Computed values

Q: What does r2SCAN+rVV10 give for trigonal TiTaN (P3m1)?
A: The computed band gap is 0.00 eV.

Q: What does hybrid DFT (HSE06) give for monoclinic TlCr3O8 (C2/m)?
A: The computed band gap is 3.20 eV.

Task: estimate the DFT (r2SCAN) result for trigonal CaBe2P2 (P-3m1).
Answer: computed band gap 1.02 eV

Task: estimate the hybrid DFT (HSE06) result for orthorhombic ZnInAsSe (I212121).
Answer: computed band gap 1.10 eV

Q: What does hybrid DFT (HSE06) give for Sc2S3-type Lu2Se3?
A: The computed band gap is 2.07 eV.

Q: What does hybrid DFT (HSE06) give for Be15CrS16 (R3m)?
A: The computed band gap is 1.94 eV.

Q: What does r2SCANh give for cubic MnIn7Ga24N32 (P-43m)?
A: The computed band gap is 1.11 eV.

Task: estimate the evGW0 result for rhombohedral GaGeSe (R-3m).
Answer: computed band gap 1.26 eV

Q: What does hybrid DFT (HSE06) give for Ba3Y4O9 (R3)?
A: The computed band gap is 5.18 eV.
As measured, Ba3Y4O9 (R3) has a band gap of 5.59 eV (powder, diffuse reflectance).

Task: estimate the DD-RSH-CAM with spin-orbit coupling result for tetragonal Ga2SiS (I-42d).
Answer: computed band gap 2.11 eV

Q: What does hybrid DFT (HSE06) give for tetragonal AgAlSiSe4 (I-4)?
A: The computed band gap is 3.15 eV.

Q: What does hybrid DFT (HSE06) give for hexagonal LiBaSb (P63/mmc)?
A: The computed band gap is 1.29 eV.